Simulation summary

Pb₅C₃Ge₂ (No. 160), at a pressure of 2.5 GPa by MACE-MPA-0 (machine-learned potential) -> atomic volume 22.4 Å^3/atom
Cd₆S₃Se₂Te (No. 156), biaxially strained by +1.5% in the (0001) plane by PBE -> atomic volume 29.1 Å^3/atom
InGaN2 (P3m1) by GFN1-xTB (tight binding) -> atomic volume 15.0 Å^3/atom
ordered In₁.₅Ga₀.₅O₃ (No. 146) by MACE-MPA-0 (machine-learned potential) -> atomic volume 12.3 Å^3/atom
ordered Sn₀.₂₅Si₀.₇₅ (No. 160), +1.5% uniaxial strain parallel to [0001] by PBE -> atomic volume 24.2 Å^3/atom
ordered CdSe₀.₅Te₀.₅ (No. 156) by BLYP -> atomic volume 35.1 Å^3/atom
InP (No. 186), at a pressure of 10 GPa by GFN1-xTB (tight binding) -> atomic volume 23.9 Å^3/atom; vs lab value: InP (F-43m) at ambient pressure: volume = 25.41 Å³/atom (diffraction)
Ru₇Ti₂Ta₅ (No. 123) by PBEsol -> atomic volume 15.1 Å^3/atom